compound  space group  case  method  remark  result  measured
Ga3Al3P2Sb4  Cm  -  DFT-r2SCAN  -  effective mass of electrons 0.10 m_e  -
Co12Cu3Pd intermetallic  P-6m2, No. 187  -  DFT-r2SCAN  -  density of electronic states g(E) within roughly 0.4 eV on either side of the Fermi level 0.758 states/eV per atom; spin polarization ratio near the Fermi energy -66.65 %; largest atomic spin magnetic moment 1.929 μB  -
Br1 Ir1 Te1  C2/m, No. 12  -  PET-OMat-S+D3(BJ) (machine-learned potential)  without LO-TO splitting  highest Γ-point phonon frequency 215 cm-1  -
NiCu5 intermetallic  R32, No. 155  -  DFT-r2SCAN  -  calculated band gap 0.00 eV  -
Ta2AlC MAX phase  P63/mmc  -  MACE-MPA-0 (machine-learned potential)  -  average volume per atom 14.4 A^3/atom  -
Cu2 S2 Se1 Si1  Imm2, No. 44  -  PET-OMAD-S (machine-learned potential)  -  Hill-averaged shear modulus GH 31.92 GPa; E_VRH 84.90 GPa; Poisson's ratio (Voigt–Reuss–Hill average) 0.330; vL (polycrystal) 5.254 km s⁻¹; transverse sound velocity vt of the polycrystalline aggregate 2.648 km s⁻¹; Debye temperature (elastic) 336.5 K  -
Na5NpO6  C2/m  +1.5% biaxial strain in the (100) plane  DFT-PBEsol  -  calculated direct band gap 1.346 eV  -
Ge1 Ni3 Si1 Ti1  P-6m2, No. 187  4 GPa  DFT-r2SCAN  -  average volume per atom 12.2 A^3/atom  -
C1 Fe2 Sn1 W1  P4/mmm, No. 123  +2% (001) biaxial strain  BLYP  -  net magnetic moment μ 0.74 Bohr magnetons per atom  -
Ag2 As1 Mn2 S6  C2/m, No. 12  56% unlike-species pairs, C2/m ordering  DFT-HSE06  doubtful: the cells may differ in a second way, such as a distortion that only some of them made, so their differences needn't come from the stated change  net magnetic moment μ 0.64 Bohr magnetons per atom  -
Fe4GaAl5  P4/mmm  spins alternating (100) planes  DFT-PBEsol  -  average volume per atom 12.2 A^3/atom  -
As1 C1 F5 N2 O1 Te2  P2_1/c, No. 14  -  r2SCAN+rVV10  -  effective mass of electrons 2.25 m_e  -
praseodymium titanium germanide PrTiGe  P4/nmm, No. 129  +2.4% (100) biaxial strain  SevenNet-l3i5 (machine-learned potential)  -  average volume per atom 23.4 A^3/atom  unstrained PrTiGe (P4/nmm): volume = 22.24 Å³/atom (diffraction)
Ba1 O6 Rh1 S1  P312, No. 149  -  DFT-PBEsol  -  spin polarization ratio near the Fermi energy -54.06 %; largest atomic spin magnetic moment 0.496 μB  -
SnGe5Se6  P2/m  -  DFT-PBEsol  -  average volume per atom 22.3 A^3/atom  -
Ru4Ni5 intermetallic  I4/mmm, No. 139  -  DFT-HSE06  -  calculated band gap 0.00 eV  -